First-principles data

When intermetallic MgCr7Rh2 (P4/mmm) is calculated with r2SCAN, the V/N is 13 Å3/atom.
When Co4Ga3Ge2 (R-3m) is calculated with the learned potential PET-OMATPES, at its own relaxed structure and not DFT's, the volume V after geometry optimisation with a machine-learned force field is 12.59 Å3/atom, the MLIP formation energy (MLIP-relaxed structures) is -0.127 eV/atom and the energy relative to competing phases from a machine-learning potential at its own optimized geometries is 44 meV/atom.
We ran PBEsol on MgAu2RhO4 (magnesium gold rhodium oxide) (P2/m) and found that its V/N is 12 Å3/atom.
We ran r2SCAN on Co2Ge3Se4S4 (I-4) and found that its theoretical smallest direct band-gap energy E_g,dir is 0.94 eV.
We ran r²SCAN+rVV10 on Si16Sb8As30Te9 (P-3) (non-spin-polarized) and found that its V/N is 27 Å3/atom.
We ran r2SCAN on ZrB6 (zirconium boride) (Pm-3m) (non-spin-polarized) and found that its V/N is 9 Å3/atom.
We ran r²SCAN+rVV10 on K2CrCl4 (potassium tetrachlorochromate(II)) (P4/mmm) and found that its V/N is 29 Å3/atom.
When La3Nb2N6 (lanthanum niobium nitride) (I4/mmm) is calculated with r2SCAN, the crystallographic density D_x is 6.81 g/cm3, the formation energy ΔE_cp relative to the most competing phases is -213 meV/atom, the atomization energy per atom is 6.41 eV/atom and the density of states at the Fermi level is 0.17 per eV per atom.
When epsilon-iron(III) oxyhydroxide (Pmn21) is calculated with r2SCAN, the crystallographic density D_x is 4.46 g/cm3, the formation energy ΔE_cp relative to the most competing phases is 7 meV/atom and the atomization energy per atom is 4.61 eV/atom. As measured, FeO(OH) (goethite, Pnma) has a density of 4.28 g/cm³ (natural mineral, given as specific gravity).
When La2ZnPdO6 (lanthanum zinc palladium oxide) (P21/c) is calculated with PBE, the magnetic moment is 0.0 Bohr magnetons per atom.
When LaFeH6 (lanthanum iron hydride) (R-3m) is calculated with the learned potential PET-OMATPES, at its own relaxed structure and not DFT's, the MLFF-relaxed volume is 9.22 Å3/atom, the formation energy (MLIP relaxation, no DFT) is -0.256 eV/atom and the distance to the convex hull for the structure optimised solely with a machine-learnt potential is 114 meV/atom.
We ran r2SCAN on Y5FeSb3 (P63/mcm) and found that its maximum local moment m_max is 2.47 Bohr magnetons, its magnetic polarization J is 0.01 T, its Fermi-level spin polarization magnitude is 18 % and its E(lowest non-FM order) − E(FM) is 91 meV per magnetic atom.
When CsBiHf2O6 (cesium bismuth hafnium oxide) (R3m) is calculated with r²SCAN+rVV10, the V/N is 15 Å3/atom.
When intermetallic Pt3Au (Pm-3m) is calculated with r²SCAN+rVV10, the V/N is 16 Å3/atom.
When BaNiP2 (barium nickel phosphide) (Cmcm) is calculated with r2SCAN, the crystallographic density D_x is 4.32 g/cm3, the formation energy ΔE_cp relative to the most competing phases is 11 meV/atom and the atomization energy per atom is 4.29 eV/atom.
We ran r2SCAN on Na3AlF6 (sodium aluminum hexafluoride) (Fm-3m) and found that its heat of formation is -3.3 eV/atom. Experiment gives Na3AlF6 (P21/c) a formation enthalpy of -758 kcal/mol (298 K).
When Sc(BF4)F2 (I-4) is calculated with r2SCAN, the crystallographic density D_x is 3.07 g/cm3, the formation energy ΔE_cp relative to the most competing phases is 44 meV/atom and the atomization energy per atom is 5.52 eV/atom.
When PoTe (Fm-3m) is calculated with r²SCAN+rVV10, the crystallographic density D_x is 8.16 g/cm3, the formation energy ΔE_cp relative to the most competing phases is 34 meV/atom, the atomization energy per atom is 2.43 eV/atom and the density of states at the Fermi level is 0.55 per eV per atom.
When Ba2CrO2(CO3) (P-421m) is calculated with r²SCAN+U+rVV10, the heat of formation is -2.5 eV/atom.
We ran r2SCAN on chalcopyrite cadmium germanium diarsenide (I-42d) and found that its crystallographic density D_x is 5.50 g/cm3, its formation energy ΔE_cp relative to the most competing phases is -21 meV/atom and its atomization energy per atom is 2.82 eV/atom. Experimentally, CdGeAs2 (I-42d) has a density of 5.6 g/cm³ (chalcopyrite, pycnometric).
We ran HSE06 on Cs2PbSnI6 (cesium lead tin iodide) (P312) and found that its theoretical E_g is 3.1 eV. Measurements on Cs2PbSnI6 (alloy, Pnma) find a band gap of 1.35 eV (film, optical absorption onset).
When Cu2CdGeS4 (copper cadmium germanium sulfide) (I-42m) is calculated with HSEsol, the magnetic moment is 0.0 Bohr magnetons per atom.
When K3ZnH5 (potassium zinc hydride) (I4/mcm) is calculated with r²SCAN+rVV10, the V/N is 17 Å3/atom. Experiment gives it a volume of 17.83 Å³/atom (diffraction).
We ran r2SCAN on MnGa4P5 (manganese gallium phosphide) (I-4) and found that its V/N is 20 Å3/atom.
We ran PBE on BeAl2S4 (beryllium aluminum sulfide) (I-42m) and found that its crystallographic density D_x is 2.32 g/cm3 and its atomization energy per atom is 4.33 eV/atom.
We ran PBE on Co2Te3S15 (R3) and found that its V/N is 28 Å3/atom.
When intermetallic Rb3Mg2HgBi3 (Cmme) is calculated with r²SCAN+rVV10, the magnetic moment is 0.0 Bohr magnetons per atom.
We ran r²SCAN+U on LiMnO2 (lithium manganese dioxide) (Pmmn) and found that its volume expansion on Li insertion, relative to the empty host is 16.0 %, its mean deinsertion voltage from the starting composition to the Li-free host is 3.74 V, its avg. E_bind of Li in the lattice is 3.74 eV/atom, its energy above the convex hull of competing phases for the host emptied of all lithium is 193 meV/atom and its E_hull after complete Li extraction is 193 meV/atom.
When half-Heusler HfNiSn (F-43m) is calculated with r2SCAN, the bulk elastic modulus is 138 GPa.
When FeCu3Sb2 (I-42d) is calculated with r2SCAN, the magnetic moment is 0.0 Bohr magnetons per atom.
When PbSc2S4 (lead scandium sulfide) (Pnma) is calculated with DD-r²SCANH with spin-orbit coupling, the minimum direct energy gap less the fundamental gap with the dielectric-dependent hybrid DD-r²SCANH is 0.35 eV.
When Be3Mn3S2O12 (Ia-3d) is calculated with r²SCAN+U, the shear elastic modulus is 118 GPa and the tensile modulus is 293 GPa.